DFT results

| Crystal | Symmetry | System | measured | Method | Remark | Result |
|---|---|---|---|---|---|---|
| monoclinic AgAu3Cu2Sn2 | Pm, No. 6 | neutral v_Cu (next to 1 Ag, 3 Au, 2 Cu and 4 Sn), 32-atom supercell | - | DFT (r2SCAN) | - | electronic density of states near the Fermi level (within about 0.4 eV) 0.316 states/eV per atom |
| Sc8Al3InSe4 | R-3m | - | - | DFT-PBEsol | doubtful: the cell and its end members may not have kept one structure | mixing enthalpy with respect to R-3m Sc2InSe and R-3m Sc2AlSe 5.561 meV/atom |
| trigonal Ru2Co3Ni | P3m1, No. 156 | - | - | DFT-PBEsol | without LO-TO splitting | maximum zone-center phonon frequency (no LO-TO splitting) 302 cm⁻¹ |
| tetragonal Cu2CrS4 | I-42m, No. 121 | freestanding sheet, 3 layers thick | - | DFT (LDA) | - | ionisation energy 5.61 eV |
| Ga4PAs3 | P-4m2 | N substituting for P, 1 in 4 | - | hybrid DFT (HSE06) | doubtful: it includes the strain energy of another functional's geometry | substitution energy E_sub 1.64 eV |
| tetragonal BaRuP | P4/nmm, No. 129 | (1 0 0) slab, 8.1 Å thick film | - | DFT-PBEsol | - | surface energy 1.07 J/m² |
| Li2PtH6 | Fm-3m | (111) surface, 3.8 Å film | - | hybrid DFT (HSE06) | - | computed lowest direct band-gap energy E_dir 5.598 eV |
| orthorhombic Sr2Au | Pnnm, No. 58 | neutral v_Sr, 24-atom supercell | - | DFT (r2SCAN) | - | mean outward displacement of first-shell atoms from the defect site 0.020 Å; largest displacement magnitude among host-lattice atoms 0.083 Å |
| monoclinic Co3Ge4 | C2/m, No. 12 | - | - | DFT (r2SCAN) | - | a-axis length 11.24 Å; b-axis lattice constant 3.681 Å; cell parameter along the c axis 4.773 Å; crystallographic density Dx 8.028 g cm⁻³; mean nearest-neighbor separation 2.372 Å; β (conventional cell) 101.7 deg |
| orthorhombic K4Cu2SbBi | Amm2, No. 38 | Hg_Cu, 1 out of 8 | - | DFT (r2SCAN) | doubtful | substitution energy E_sub 0.03 eV |
| tetragonal TaP (tantalum monophosphide) | I41md, No. 109 | (1 0 0) slab, 5.0 Å thick film | bulk TaP (I41md): band gap = 0 eV (metallic, no gap) | hybrid DFT (HSE06) | - | computed band gap Eg 0.00 eV |
| orthorhombic AgCu2AsSe2S2 | Fmm2, No. 42 | - | - | LC-ωPBE | doubtful: it includes the strain energy of another functional's geometry | mixing enthalpy with respect to I-42m AgCu2AsS4 and I-42m AgCu2AsSe4 5.599 meV/atom |